{"formula": "AgAsO2", "sg": "C2", "xc": "r2SCAN", "remark": "doubtful: it includes the strain energy of another functional's geometry", "formation energy [eV per atom]": -0.9}
{"formula": "In3W", "sg": "Fm-3m", "xc": "PET-OMat-S (machine-learned potential)", "formation energy [eV per atom]": 0.9}
{"formula": "AgNO2", "sg": "Imm2", "xc": "rVV10", "formation energy [eV per atom]": -0.2, "measured": "formation enthalpy = -45.08 kJ/mol (298.15 K, evaluated value quoted from National Bureau of Standards Technical Note 270)"}
{"formula": "wolframite-type scandium niobate", "sg": "P2/c", "xc": "SevenNet-0 (machine-learned potential)", "formation energy [eV per atom]": -3.1}
{"formula": "Ti2GeO6", "sg": "C222", "xc": "MS2", "remark": "doubtful: it includes the strain energy of another functional's geometry", "formation energy [eV per atom]": -2.5}
{"formula": "IrSbS", "sg": "Pmn21", "xc": "PW91", "remark": "doubtful: it includes the strain energy of another functional's geometry", "formation energy [eV per atom]": -0.4}
{"formula": "LiTa2S4", "sg": "P-3m1", "xc": "PBE+D3(BJ)", "formation energy [eV per atom]": -1.4}
{"formula": "CdCl2-type nickel(II) iodide", "sg": "R-3m", "case": "2D form, 1 layer", "xc": "rev-vdW-DF2", "remark": "not the ground state", "formation energy [eV per atom]": -0.3}